DFT results

monoclinic Ni3Sn4 (space group C2/m, No. 12); HSE06; volume per atom: 18 Å³ per atom; vs experiment: volume = 17.86 Å³/atom (diffraction)
orthorhombic chromium monoboride; HSE06+D3; volume per atom: 8 Å³ per atom; vs experiment: volume = 8.55 Å³/atom (diffraction)